Simulation summary

SevenNet-0 (machine-learned potential) predicts that CrVO4-type TiSiO4 has a formation energy of -2.83 eV atom⁻¹.

PBEsol gives hexagonal C3 In1 Nb4 [P63/mmc, hexagonal] (+1.6% [0001] uniaxial strain) an atomic volume of 13.3 A^3/atom.

PBE gives Ru2Cu [Fm-3m] (on the lattice of Al2Cu) a minimum optical phonon frequency ω_min at the Γ point (imaginary modes negative) of 32.47 cm-1.

TPSS gives NaLiCl2 [P4/mmm] a calculated minimum direct energy gap of 5.719 eV.

PBEsol predicts that InAlAs2 [P3m1] (+3.6% uniaxial strain along [0001]) has a mean transverse normal strain of -0.712 %.

LDA gives trigonal B1 In1 N2 [P3m1, trigonal] a formation energy of -0.16 eV atom⁻¹.

GW (G0W0 from PBE) predicts that GaN [P63/mmc] has a calculated bandgap energy of 1.83 eV. Experiment gives GaN (2H, P63mc) a band gap of 3.4 eV.

PBEsol gives monoclinic C3 Hf1 Si3 Sn1 [Cm, monoclinic] a formation energy of 0.17 eV atom⁻¹.

PBE gives monoclinic Hf1 O6 Ru1 Sr2 [C2/m, monoclinic] (biaxially strained by +2% in the (001) plane, cell otherwise fixed) a density of states N(E) averaged over approximately E_F ± 0.2 eV of 0.295 states/eV per atom, a spin polarization P close to the Fermi level of -99.23 %, a highest spin moment of any atom of 1.407 Bohr magnetons, a strain energy E_s of 10.91 meV atom⁻¹ and a mean in-plane normal stress in the tension-positive convention of 6.710 GPa.

MACE-MPA-0 (machine-learned potential) gives MnFePtPd9 [P3m1] a minimum optical phonon frequency ω_min at the Γ point (imaginary modes negative) of 68.73 cm-1.

PET-OMat-S+D3(BJ) (machine-learned potential) predicts that rhombohedral Ag1 Hf2 Ir1 Sn2 [R3m, rhombohedral] (-1.6% [1-100] uniaxial strain) has an atomic volume of 21.3 A^3/atom.

PBEsol gives rock-salt SnS [Fm-3m] an atomic volume of 23.5 A^3/atom. Experimentally, SnS (Fm-3m) has a volume of 24.39 Å³/atom (diffraction).